Calculated properties

PBEsol run on monoclinic La₅Nb₂O₁₂ (C2/m, no. 12) (remark: without LO-TO splitting) finished: highest phonon wavenumber at q = 0 (without LO–TO splitting) = 699 cm-1
MACE-MPA-0 (machine-learned potential) run on ScPt2Zn (I4/mmm), -0.75% uniaxial strain along [100] finished: lowest optical phonon frequency at Γ (imaginary shown as negative) = 89.37 cm-1
OFR2 run on orthorhombic BeCdSe₂ (Pmc2₁, no. 26) finished: calculated direct band gap = 1.754 eV
PBEsol run on orthorhombic InAl (Pmmn, no. 59) (remark: doubtful) finished: density of states within about 0.2 eV of the Fermi energy = 0.439 states/eV per atom, average electron speed at the Fermi level = 9.423 10⁵ m/s
SevenNet-0 (machine-learned potential) run on hexagonal barium disilicide (BaSi₂) (P6/mmm, no. 191) (remark: without LO-TO splitting) finished: highest phonon wavenumber at q = 0 (without LO–TO splitting) = 252 cm-1; vs experimental value: BaSi2 (orthorhombic, Pnma): highest zone-centre phonon = 486 cm⁻¹ (film, Raman microscopy)
PET-OMAD-S (machine-learned potential) run on cubic Rh₂CuGe (Fm-3m, no. 225) (remark: without LO-TO splitting) finished: highest phonon wavenumber at q = 0 (without LO–TO splitting) = 226 cm-1
LDA run on tetragonal ScRhCu₂ (P4/mmm, no. 123) finished: lowest optical phonon frequency at Γ (imaginary shown as negative) = 165.1 cm-1
r2SCAN run on tetragonal CdZnGe₂Bi₄ (I-4, no. 82), -4.5% equibiaxial strain in (001), other strain components zero (remark: without LO-TO splitting) finished: highest phonon wavenumber at q = 0 (without LO–TO splitting) = 211 cm-1
r2SCAN+rVV10 run on monoclinic CsKPdI₂Cl₂ (P2/m, no. 10) (remark: doubtful: it includes the strain energy of another functional's geometry) finished: heat of formation = -1.48 eV atom⁻¹
PET-MAD-S 1.6 (machine-learned potential) run on rhombohedral Sn₂GeSi₂ (R-3m, no. 166) finished: bulk modulus K = 59 GPa
optB88-vdW run on tetragonal BaAg₂SiS₄ (I-42m, no. 121) finished: calculated bandgap = 0.82 eV; vs experimental value: band gap = 2.32 eV (powder, diffuse reflectance)
PBEsol run on cubic CaRuPdIn (F-43m, no. 216) finished: lowest optical phonon frequency at Γ (imaginary shown as negative) = 122.6 cm-1
LDA run on tetragonal Ti₄NiAl (I422, no. 97) finished: V/N = 15.0 A^3/atom
r2SCAN run on RuRh4Ga5 (P4/mmm) finished: density of states within about 0.2 eV of the Fermi energy = 0.263 states/eV per atom
PBEsol+DMFT run on rhombohedral MoSTe (R3m, no. 160) finished: largest persistent d-electron local moment in the paramagnet = 0.067 μ_B, max. d-shell μ_inst = 1.765 μ_B
HSE06 run on monoclinic SrGdO₄ (Cm, no. 8) (remark: doubtful: the cells may be in different spin or electronic states, so their differences needn't come from the stated change) finished: net magnetic moment μ = 1.00 μB per atom
PBEsol run on Ni4AgSb (C2/m) finished: density of states within about 0.2 eV of the Fermi energy = 0.849 states/eV per atom
rSCAN run on ZrS (P4/nmm), +0.8% biaxial strain in the (110) plane finished: density of states within about 0.2 eV of the Fermi energy = 0.667 states/eV per atom, strain energy per atom = 1.964 meV/atom, mean in-plane stress σ_∥ (positive = tensile) = 2.196 GPa
PBEsol run on β-HgS (F-43m) finished: orientation-averaged phonon thermal conductivity at 300 K = 1.730 W m⁻¹ K⁻¹, directionally averaged lattice thermal conductivity at 300 K without isotope scattering = 1.735 W m⁻¹ K⁻¹
rSCAN run on tetragonal RhPdZnAl (P4mm, no. 99), 12 GPa finished: density of states within about 0.2 eV of the Fermi energy = 0.269 states/eV per atom, average electron speed at the Fermi level = 6.576 10⁵ m/s
PET-OMat-S (machine-learned potential) run on K2BeGeCl6 (R3) finished: lowest optical phonon frequency at Γ (imaginary shown as negative) = 29.21 cm-1
optB86b-vdW run on TaRh2Zn (Pmmm) finished: V/N = 14.7 A^3/atom
r2SCAN run on tetragonal magnesium telluride (MgTe) (P4₂/mnm, no. 136), 1.5 GPa finished: static dielectric constant = 6.9; vs experimental value: MgTe (β, wurtzite, P63mc) at ambient pressure: static permittivity = 6.1
LDA run on SrMg6Al2 (P4/mmm) finished: density of states within about 0.2 eV of the Fermi energy = 0.418 states/eV per atom